| crystal | space group | system | measured | method | result |
|---|---|---|---|---|---|
| WO3 | P-421m | +1.5% biaxial strain in the (110) plane | unstrained WO3 (P21/c): volume = 13.24 Å³/atom (diffraction) | HSE06 | volume per atom 14.1 A^3/atom |
| Ca5Se4Te | I4/m, tetragonal | - | - | PET-OMAD-S+D3(BJ) (machine-learned potential) | elastic stiffness c44 23.14 GPa; νH 0.233; longitudinal sound velocity vl (polycrystalline) 4.771 km/s; polycrystalline shear wave velocity 2.815 km/s; elastic Debye temperature θD 316.6 K |